First-principles data

Pd1 Rh1 (P-3m1) by TM (remark: doubtful: it includes the strain energy of another functional's geometry) → E_form 0.1 eV/atom
Be2CdSe3 (Cc) by SCAN (remark: doubtful: it includes the strain energy of another functional's geometry) → E_form -0.8 eV/atom
Al3 Co3 Ga1 (R-3m) by DFT (r2SCAN) → E_form -0.4 eV/atom
Mg1 Pb2 S2 Se1 (P-3m1) by hybrid DFT (HSE06) → E_form -0.8 eV/atom
Cl3 Li6 N1 (P-3m1) by DFT (r2SCAN) → E_form -1.5 eV/atom
Ag1 Cl1 Cs2 (Cmcm) by MACE-MPA-0 (machine-learned potential) → E_form -1.0 eV/atom
Au1 Cu1 In4 (P4/mmm) by DFT (r2SCAN) → E_form -0.2 eV/atom
Pd6 Sb3 Y2 (P-62m) by DFT (r2SCAN) → E_form -0.7 eV/atom
Cd1 Hg2 S3 (Cmc21) by DFT (PBEsol) → E_form -0.3 eV/atom
Co3 La2 Ru1 (P63/mmc) by DFT (PBEsol) → E_form -0.1 eV/atom
O16 Pt4 S1 Se3 (Imm2) by DFT (PBEsol) → E_form -0.6 eV/atom
Cu3 Pt1 (P63/mmc) by DFT (r2SCAN) → E_form -0.1 eV/atom; vs experimental value: Cu3 Pt1 (Pm-3m): formation enthalpy -43.19 kJ/mol (powder, direct synthesis calorimetry)
Ba2 Ga1 Sr1 (P4/mmm) by r²SCAN+SOC → E_form -0.2 eV/atom
Mo2 Nb1 Pt2 Si6 (Cm) by OFR2 (remark: doubtful: it includes the strain energy of another functional's geometry) → E_form -0.3 eV/atom
Al2 Co3 Ni2 Ti3 (C2/m) by PET-OMat-S (machine-learned potential) → E_form -0.5 eV/atom
Ca4AlSn3 (I4/mcm) by PET-OMat-S (machine-learned potential) → E_form -0.6 eV/atom